DFT results

At the PET-OMAD-S (machine-learned potential) level, Hf2Ti2CN3 (Pmm2, no. 25) ((010)-plane biaxial strain: +1.5%) shows an energy relative to the unstrained cell of 8.603 meV/atom and a mean in-plane stress, positive in tension of 8.355 GPa. As measured, unstrained ScAuGe (P63mc) has a volume of 18.34 Å³/atom (diffraction). According to r²SCAN, ScAuGe (P63mc) (+2% biaxial strain in the (11-20) plane) has a volume of 19 Å³/atom. According to GGA-PBE, HfZrNi2Si4 (Pm) has a calculated band gap of 0.0 eV. According to GGA-PBEsol, LaCeO3 (P3m1, no. 156) ((0001)-plane biaxial strain: +2.4%) has a net magnetic moment of 0.2 μB/atom. Experimentally, AlN (F-43m) has a smallest direct gap of 5.93 eV (film, spectroscopic ellipsometry). At the B3LYP level, aluminum nitride (Fm-3m, no. 225) (uniaxially strained by -1% along [111]) shows a calculated smallest direct gap of 7.662 eV. At the GGA-PBE level, NaLaAg2Zn2 (Cm, no. 8) (uniaxially strained by +0.8% along [010]) shows a volume of 23 Å³/atom. When unstrained TlCl (Pm-3m) is measured, the electronic permittivity is 5.1 (table mostly at 300 K). According to GGA-PBE, thallium(I) chloride (Fm-3m, no. 225) (uniaxially strained by +0.75% along [001]) has a lowest optical phonon at the zone centre (negative if imaginary) of 55.42 cm⁻¹ and a mean electronic relative permittivity of 4.026. As measured, GaP (P63mc) has a band gap of 2.19 eV (nanostructure, film, 10 K, photoluminescence excitation). According to GW (G₀W₀@LDA), hexagonal gallium(III) phosphide has a calculated band gap of 2.0 eV. According to revPBE, RbBiRu2O6 (P4/mmm) (on the lattice of KBiRu2O6) has a density of states within about 0.2 eV of the Fermi level of 0.481 states/eV per atom. According to HSE06@PBE, RbO (Immm, no. 71) has a calculated band gap of 3.4 eV. According to GGA-PBEsol, molybdenum tetraboride (Immm, no. 71) ((001)-plane biaxial strain: +2%) has a calculated band gap of 0.0 eV. At the r²SCAN level, Mg2SnGeO6 (R3, no. 146) (uniaxially strained by +1.6% along [1-100]) shows a calculated band gap of 3.8 eV.